## L12 FePd3 in Pm-3m, -2.4% uniaxial strain along [110]
LDA results
magnetization M: 1.05 μB/atom
experiment: unstrained FePd3 (Pm-3m): net moment = 1.1 μB/atom (reduced to 0 K, by magnetic induction measurements)

## RbCdCl2Br in P4/mmm, #123
BLYP results
stiffness matrix element C13: 15.04 GPa
stiffness matrix element C33: 43.53 GPa
stiffness matrix element C44: 8.88 GPa
ν (Hill average): 0.306
longitudinal wave speed cL in a polycrystal: 3.427 km s⁻¹
vt (polycrystal): 1.813 km s⁻¹

## NbCoSi in R-3m, #166
HSE results
remark: doubtful
hole effective mass mh* harmonically averaged over directions: 0.707 m_e

## Ti2Ni7 in Fmmm
HSE results
calculated bandgap energy: 0.00 eV

## NaCu2LaSb2 in P-3m1, #164
GGA-PBEsol results
formation energy from the elements: -0.54 eV atom⁻¹

## ordered Hf2.5Zr0.5S in C2, #5
r²SCAN results
electronic DOS in a window of about ±0.2 eV centered on the Fermi energy: 0.615 states/eV per atom

## LiYNiSn in F-43m, #216
MS0 results
formation energy from the elements: -0.64 eV atom⁻¹

## TiSiC2 in Pmm2, #25
r²SCAN results
volumetric mass density: 3.676 g/cm³
⟨dNN⟩: 1.786 Å
unit-cell parameter a: 2.579 Å
unit cell dimension b: 2.986 Å
unit-cell parameter c: 5.866 Å
average nearest-neighbor distance at the 2-coordinate Ti site: 2.143 Å

## TaMoRu3Co3 in P-4m2, #115
LDA results
V/N: 12.5 A^3/atom

## CaLa3Pt2Si2 in P1
r2SCAN+rVV10 results
remark: doubtful: it includes the strain energy of another functional's geometry
formation energy from the elements: -0.95 eV atom⁻¹

## RhBiS in P213, #198, 3 GPa
PET-OMat-S (machine-learned potential) results
V/N: 19.5 A^3/atom

## ordered Hg0.5Cd0.5S0.75Te0.25 in Cm, #8, with the lattice vectors of Hg2Zn2S3Te
r²SCAN results
⟨dNN⟩: 2.491 Å
average nearest-neighbor distance at the 4-coordinate Cd site: 2.563 Å

## LuRu2BP in Cmcm, #63
r²SCAN results
electronic DOS in a window of about ±0.2 eV centered on the Fermi energy: 0.424 states/eV per atom
Voigt–Reuss–Hill shear modulus: 73.03 GPa
VRH Young's modulus: 195.1 GPa
ν (Hill average): 0.336
longitudinal wave speed cL in a polycrystal: 5.567 km s⁻¹
vt (polycrystal): 2.768 km s⁻¹

## PtRhCo8 in P4/m, +1% biaxial strain in the (001) plane
GGA-PBEsol results
remark: doubtful
E_strain: 1.780 meV/atom

## lanthanum yttrium oxide in Imma, #74, -1% (100) biaxial strain
r²SCAN results
electron effective mass: 0.94 m_e

## TeSe in P63/mmc, #194
GGA-PBEsol results
B0: 59 GPa

## IrTl2PO8 in Cmmm
MACE-MPA-0 (machine-learned potential) results
remark: without LO-TO splitting
highest optical phonon frequency at Γ: 698 cm^-1

## Hg5ZnSe5Te in P3
OFR2 results
V/N: 28.7 A^3/atom

## ordered FeS0.5Te0.125Se0.375 in I4mm, #107, uniaxial strain ε = +3.6% along [100]
vdW-DF-cx results
electronic DOS in a window of about ±0.4 eV centered on the Fermi energy: 0.743 states/eV per atom

## ScTiNb2Si2 in Ima2, #46
r2SCAN+SOC results
electronic DOS in a window of about ±0.4 eV centered on the Fermi energy: 0.673 states/eV per atom

## Sc4Ag2CuAl in R-3m, #166
PET-OMat-S (machine-learned potential) results
Voigt–Reuss–Hill shear modulus: 33.11 GPa
VRH Young's modulus: 87.28 GPa
stiffness matrix element C11: 133.9 GPa
stiffness matrix element C12: 61.90 GPa
stiffness matrix element C13: 44.24 GPa
stiffness matrix element C33: 149.9 GPa

## GeSb6S10 in R-3m, +3% biaxial strain in the (0001) plane
B3PW91 results
calculated minimum direct band gap: 1.200 eV

## TiSn2NbS8 in P3m1, #156
HSE06+D3(BJ) results
electronic DOS in a window of about ±0.4 eV centered on the Fermi energy: 0.189 states/eV per atom

## ordered Hg0.2Mg0.8S0.4Te0.6 in R3m, #160
PET-OMAD-S (machine-learned potential) results
stiffness matrix element C44: 10.47 GPa
ν (Hill average): 0.367
longitudinal wave speed cL in a polycrystal: 3.678 km s⁻¹
vt (polycrystal): 1.687 km s⁻¹
elastic-constant Debye temperature TD: 184.2 K